Computed values

hybrid DFT (HSE06) run on MnTi2O4 [I41/a] finished: Heyd–Scuseria–Ernzerhof (HSE06) energy gap Eg = 1.55 eV
hybrid DFT (HSE06) run on Cu1 Rb1 Sb2 Se4 [Cmcm] finished: Heyd–Scuseria–Ernzerhof (HSE06) energy gap Eg = 0.37 eV
hybrid DFT (HSE06) run on Cl6 Mn1 Pd1 [R-3] finished: Heyd–Scuseria–Ernzerhof (HSE06) energy gap Eg = 1.67 eV
hybrid DFT (HSE06) run on B2 O4 Sr1 [Pbcn] finished: Heyd–Scuseria–Ernzerhof (HSE06) energy gap Eg = 6.83 eV
hybrid DFT (HSE06) run on Ag4Cr5S10 [C2/m] finished: Heyd–Scuseria–Ernzerhof (HSE06) energy gap Eg = 0.00 eV
hybrid DFT (HSE06) run on Rb2FeO3 [Cmcm] finished: Heyd–Scuseria–Ernzerhof (HSE06) energy gap Eg = 1.82 eV
hybrid DFT (HSE06) run on Cd1 Mn1 O4 V1 [Imma] finished: Heyd–Scuseria–Ernzerhof (HSE06) energy gap Eg = 1.16 eV
hybrid DFT (HSE06) run on Ba3Co3O8 [P21/m] finished: Heyd–Scuseria–Ernzerhof (HSE06) energy gap Eg = 2.32 eV
hybrid DFT (HSE06) run on SrFeO3 [C2/m] finished: Heyd–Scuseria–Ernzerhof (HSE06) energy gap Eg = 1.40 eV; vs observed: SrFeO3 (Pm-3m): band gap = 0.0 eV (film, ellipsometry)
hybrid DFT (HSE06) run on Cs2 Ni1 O2 [I4/mmm] finished: Heyd–Scuseria–Ernzerhof (HSE06) energy gap Eg = 4.21 eV
hybrid DFT (HSE06) run on Cs12 Cu11 O12 [C2] finished: Heyd–Scuseria–Ernzerhof (HSE06) energy gap Eg = 2.22 eV
hybrid DFT (HSE06) run on NiCrO3 [R-3] finished: Heyd–Scuseria–Ernzerhof (HSE06) energy gap Eg = 1.87 eV
hybrid DFT (HSE06) run on FeOCl-type TiNBr finished: Heyd–Scuseria–Ernzerhof (HSE06) energy gap Eg = 1.60 eV
hybrid DFT (HSE06) run on Mn2 Ni1 O6 Rb2 [C2/m] finished: Heyd–Scuseria–Ernzerhof (HSE06) energy gap Eg = 3.01 eV
hybrid DFT (HSE06) run on Co3 K5 O8 [I-4] finished: Heyd–Scuseria–Ernzerhof (HSE06) energy gap Eg = 2.89 eV
hybrid DFT (HSE06) run on Cl5 Cs2 Fe1 [P4/mmm] finished: Heyd–Scuseria–Ernzerhof (HSE06) energy gap Eg = 2.94 eV
hybrid DFT (HSE06) run on Cr1 F3 K1 [P3₁21] finished: Heyd–Scuseria–Ernzerhof (HSE06) energy gap Eg = 3.25 eV
hybrid DFT (HSE06) run on Cr1 O6 Ru1 Sr2 [I4/m] finished: Heyd–Scuseria–Ernzerhof (HSE06) energy gap Eg = 1.96 eV
hybrid DFT (HSE06) run on Ca1 Mn2 P2 [P-3m1] finished: Heyd–Scuseria–Ernzerhof (HSE06) energy gap Eg = 0.78 eV
hybrid DFT (HSE06) run on Eu2 O4 Si1 [C2/m] finished: Heyd–Scuseria–Ernzerhof (HSE06) energy gap Eg = 2.16 eV; vs observed: Eu2 O4 Si1 (P21/c): band gap = 2.5 eV (295 K, optical absorption edge)
hybrid DFT (HSE06) run on Cs2NaMnBr6 [I4/mmm] finished: Heyd–Scuseria–Ernzerhof (HSE06) energy gap Eg = 0.68 eV
hybrid DFT (HSE06) run on Cl7 Fe2 Mn1 [P-1] finished: Heyd–Scuseria–Ernzerhof (HSE06) energy gap Eg = 1.13 eV
hybrid DFT (HSE06) run on Cs3NiO2(O2)2 [C2/c] finished: Heyd–Scuseria–Ernzerhof (HSE06) energy gap Eg = 2.49 eV
hybrid DFT (HSE06) run on pyrochroite Mn(OH)₂ finished: Heyd–Scuseria–Ernzerhof (HSE06) energy gap Eg = 3.31 eV